DFT results

- GaLiSe4Sn (space group I-4, #82): r2SCAN+rVV10 V/N 26.1 Å³/atom
- CaGeO5Os (space group C2/c, #15): r²SCAN V/N 12.3 Å³/atom
- La2LiRh2 (space group P4/mbm, #127): r2SCAN+rVV10 V/N 22.6 Å³/atom
- double perovskite La2LiMoO6: r2SCAN+U V/N 12.6 Å³/atom [experiment: volume 12.54 Å³/atom (295 K, diffraction)]
- GeNi4Pr (space group Cmmm, #65): PBE V/N 14.8 Å³/atom
- LaN3W (space group Pna21, #33): r2SCAN+rVV10 V/N 12.8 Å³/atom
- Cl3CrK (space group Pnma, #62): PBE V/N 24.4 Å³/atom
- GaPd3 (space group Pnma, #62), spin-restricted: PBE V/N 15.2 Å³/atom
- NaO8Rb3W2 (space group P-3m1, #164): HSE06 V/N 19.2 Å³/atom
- AsEuGeIr2 (space group P4/nmm, #129): r²SCAN V/N 18.5 Å³/atom
- Cs3CuO3 (space group Cmcm, #63): r2SCAN+rVV10 V/N 24.2 Å³/atom
- P2BrCl7 (space group P21): r2SCAN+D4 V/N 28.9 Å³/atom
- Ba4FeO5 (space group Pmmm, #47): r2SCAN+U V/N 19.1 Å³/atom
- ClSTa (space group R3m, #160): rev-vdW-DF2 V/N 20.4 Å³/atom
- Cl3KPb (space group Pnma, #62): r2SCAN+rVV10 V/N 27.9 Å³/atom
- HfNiP (space group Pnma): r²SCAN V/N 13.7 Å³/atom